Computed values

We ran r2SCAN+D3(BJ) on monoclinic Ge2H2Cl4 [P21/c] and found that its volume is 23.5 Å³ per atom.
When triclinic C4H6Cl10Si4 [P-1] is calculated with GW (G0W0@PBE), the calculated smallest direct gap is 7.602 eV.
When monoclinic Al2TeS4 [C2/m] is calculated with rev-vdW-DF2, the electron effective mass is 0.38 electron masses.
We ran HSE06 on orthorhombic Hf3N4 [Pnma] and found that its formation energy is -1.73 eV per atom.
When unstrained BaNiO2 (Cmcm) is measured, the volume is 15.58 Å³/atom (diffraction). When BaNiO2 [Cmcm] (+1.6% biaxial strain in the (100) plane) is calculated with PBEsol, the volume is 15.6 Å³ per atom.
When tetragonal Ag4Ga [I-42m] is calculated with PBEsol, the volume is 18.0 Å³ per atom.
We ran r2SCAN0 on tetragonal MgCdS2 [P4/mmm] (external pressure of 6 GPa) and found that its calculated smallest direct gap is 3.836 eV.
We ran PBEsol on monoclinic GdAg2Zn [C2/c] and found that its mean distance from the Gd site to its 12 nearest neighbours is 3.100 Å.
When rhombohedral Cd3HgSe4 [R3m] (at the lattice parameters of Cd3HgS4) is calculated with HSE06, the calculated band gap is 1.19 eV.
When tetragonal MgSn4S5 [I4/m] is calculated with PBEsol, the formation energy is -0.63 eV per atom.
We ran HSE06 on CaBiSe2Br [C2/m] (-0.75% biaxial strain in the (001) plane) and found that its calculated band gap is 2.30 eV.
When palmierite-type Ba3Nb2O8 [R-3m] is calculated with HSE06+BSE, the binding energy of the lowest direct exciton is 1.226 eV, the energy of the lowest bright exciton is 5.099 eV and the refractive index at 589 nm with excitons is 1.993.
When orthorhombic Hf3NbO8 [Cmmm] (uniaxial ε_[010] = +4.5%, ε⊥ = 0) is calculated with PBEsol+DMFT, the largest lasting moment of a d shell in the paramagnet is 0.943 μB and the largest instantaneous moment of a d shell is 1.483 μB.
We ran HSE06 on rhombohedral CrV2MoO6 [R3] (biaxial ε∥ = -1.6%, (0001) plane) (remark: doubtful) and found that its largest spin moment on one atom is 2.635 μB.
When tetragonal LaIr2Zn2 [I4/mmm] (shear strain of +3.6% between the [100] and [001] directions) is calculated with r2SCAN, the density of states within about 0.2 eV of the Fermi level is 0.413 states/eV per atom, the energy relative to the unstrained cell is 1.618 meV/atom and the shear stress is 0.773 GPa.
When triclinic C6H6In2F2O4 [P-1] (external pressure of 1 GPa) is calculated with r2SCAN+D3(BJ), the electron effective mass is 0.93 electron masses.